Simulation summary

Q: What does RPBE give for the point defect Ta_Ti in barium zirconium titanium oxide (Ba2ZrTiO6) (Amm2) (1 in 4) (remark: doubtful: the moment doesn't fit the electron count, so bands are partly filled on this k-mesh)?
A: The computed widest gap near the Fermi level is 2.285 eV and the computed gap between filled and empty levels is 0.000 eV.
Experiment gives undoped Ba2ZrTiO6 (alloy, Pm-3m) a band gap of 3.3 eV (diffuse reflectance).

Task: estimate the PBEsol result for a (001)-oriented surface of iridium germanide (IrGe) (Pnma) (9.4 Å film) (remark: doubtful: the average over energy may be far from the value at the Fermi level itself, and can even change the other way).
Answer: density of states within about 0.2 eV of the Fermi level 0.439 states/eV per atom

Q: What does PBEsol give for the Ni-Ir compound Ni3Ir (Pm-3m) (remark: doubtful: it includes the strain energy of another functional's geometry)?
A: The energy of mixing from Ir and Ni in the Fm-3m structure is 46.92 meV/atom.

Q: What does PBEsol give for ordered Si1.5Ge0.5C (100) (C2) (5.0 Å film)?
A: The mean distance to the nearest neighbour is 1.949 Å, the distance between the film's outermost nuclei is 4.769 Å and the shortest distance between two atoms is 1.667 Å.

Task: estimate the MACE-MPA-0 (machine-learned potential) result for neodymium manganese germanide (NdMn6Ge6) (P6/mmm).
Answer: formation energy -0.31 eV per atom

Q: What does PBEsol give for a sheet of Ta3Br8?
A: The formation energy is -1.01 eV per atom.

Q: What does LDA give for VTaNbC3 (P3m1)?
A: The density of states within about 0.4 eV of the Fermi level is 0.413 states/eV per atom.

Q: What does PBE give for the (11-20) surface of InGaAl2N4 (P3m1) (8.1 Å film)?
A: The electron affinity is 4.18 eV.

Task: estimate the rev-vdW-DF2 result for AgBiPCl (R3m).
Answer: hole mass (harmonic mean over directions) 0.480 m_e

Q: What does revPBE give for the point defect Pt_Fe in bcc Fe (1 in 32)?
A: The density of states within about 0.4 eV of the Fermi level is 0.894 states/eV per atom, the spin polarisation near the Fermi level is 16.79 %, the net spin moment of the cell is 72.3 μB and the largest spin moment on one atom is 2.380 μB.

Q: What does r²SCAN give for SnSiGe4C6 (Cm)?
A: The electron effective mass is 0.32 electron masses.

Q: What does MACE-MPA-0 (machine-learned potential) give for ZrNbCN (11-20) (R3m) (6.4 Å film)?
A: The surface energy is 2.49 J/m².

Task: estimate the HSE06@PBE result for Y2S3 (Pbcn).
Answer: computed band gap 3.08 eV
In experiments on Y2S3 (monoclinic, P21/m), the band gap is 2.58 eV.

Task: estimate the PBEsol result for the point defect Ge_P in cubic TiP2O7 (Pa-3) (1 in 8).
Answer: lattice constant a 8.209 Å, mean distance from the doped site to its 4 nearest neighbours 1.726 Å and change in volume per atom 1.706 %

Q: What does r²SCAN+D3(BJ)-ATM give for a 2D sheet of tantalum tungsten sulfide (TaWS4) (Cm) (4 layers)?
A: The work function is 6.02 eV.

Task: estimate the PET-MAD-S 1.6 (machine-learned potential) result for the Sc-Al-Ru compound Sc2AlRu3 (P-3m1).
Answer: shear modulus (Hill average) 64.26 GPa, Young's modulus (Hill average) 169.3 GPa, highest zone-centre vibration of the computed cell 276.9 cm⁻¹, energy of mixing from ScRu and AlRu in the Pm-3m structure 12.85 meV/atom, Poisson's ratio (Hill average) 0.317 and longitudinal speed of sound in a polycrystal 5.627 km/s

Q: What does PBE give for a (001)-oriented surface of tantalum niobium carbide (TaNb2C3) (Immm) (4.8 Å film)?
A: The surface energy is 3.13 J/m².

Task: estimate the rev-vdW-DF2 result for Sn2SSe (P21/m).
Answer: electron effective mass 0.21 electron masses

Task: estimate the LDA result for molybdenum tungsten vanadium sulfide (MoW2VS8) (Pmm2) (remark: doubtful: it includes the strain energy of another functional's geometry).
Answer: energy of mixing from W3VS8 and Mo3VS8 in the Pmm2 structure -1.265 meV/atom

Q: What does PBE+D3(BJ) give for a (001)-oriented surface of zinc tin antimonide (ZnSnSb2) (P-4m2) (9.4 Å film)?
A: The computed band gap is 0.00 eV.
As measured, bulk ZnSnSb2 (I-42d) has a band gap of 0.4 eV.

Q: What does HSE06@PBE give for ZnSO4 (I-4)?
A: The computed band gap is 6.43 eV.

Q: What does LAK give for a neutral K vacancy in KPt2Se3 (R-3m) (24-atom cell) (remark: doubtful: the moment doesn't fit the electron count, so bands are partly filled on this k-mesh)?
A: The net spin moment of the cell is 0.710 μB and the largest spin moment on one atom is 0.053 μB.

Task: estimate the PBE result for the point defect N_O (next to 1 Li and 1 W) in lithium copper tungsten oxide (Li2CuW2O8) (P-1) (6.25% N).
Answer: computed widest gap near the Fermi level 1.750 eV and computed gap between filled and empty levels 0.000 eV

Q: What does PBE+D3 give for chalcopyrite CuGaSe2 (110) (8.0 Å film)?
A: The ionization energy is 5.15 eV.